Simulation summary

compound; space group; system; method; remark; cell volume per atom [Å³/atom]; measured
ordered ZnS0.6Te0.4; #119; -; PET-MAD-S 1.6 (machine-learned potential); -; 22.9; -
LuAuSi; #186; -; HSE06; -; 19.3; LuAuSi (P-6m2): volume 18.79 Å³/atom (diffraction)
Ag2ZnSiS2Se2; #42; -; r²SCAN; -; 22.4; -
PtAg8; I4/mmm; -; GFN1-xTB (tight binding); -; 18.6; -
Cu2GeSSe2; #44; -; HSE06; -; 20.7; -
Cd5ZnTe2S2Se2; #8; -; PET-OMat-S (machine-learned potential); -; 29.4; -
GaInAsBi; P3m1; -; PET-OMat-S (machine-learned potential); -; 31.6; -
Ba2MnTeO6; Fm-3m; -1.5% biaxial strain in the (001) plane; GGA-PBEsol; not the ground state; 13.4; unstrained Ba2MnTeO6 (Fm-3m): volume 13.84 Å³/atom (100 K, diffraction)
Bi2O2Se; I4/mmm; +1% biaxial strain in the (100) plane; HISS; -; 18.4; unstrained Bi2O2Se (I4/mmm): volume 18.49 Å³/atom (diffraction)
Sr2Au2InAg; P1; -; HSE06; -; 26.4; -
Hg2Mg3ZnS6; #8; -; GGA-PBEsol; -; 22.9; -
Au3Sn; #59; -; PET-OMAD-S (machine-learned potential); -; 18.4; -
RuGe; #221; -; HSEsol; -; 13.1; -
Ba2Zn2Al; #71; -; HSE06; -; 30.9; -
ordered Hf0.5Zr0.5GeO4; #119; ε_biax = -3% in the (100) plane; r²SCAN; -; 11.2; -
tetragonal double perovskite Sr2CdWO6; I4/m; at 6 GPa; r²SCAN; -; 13.1; -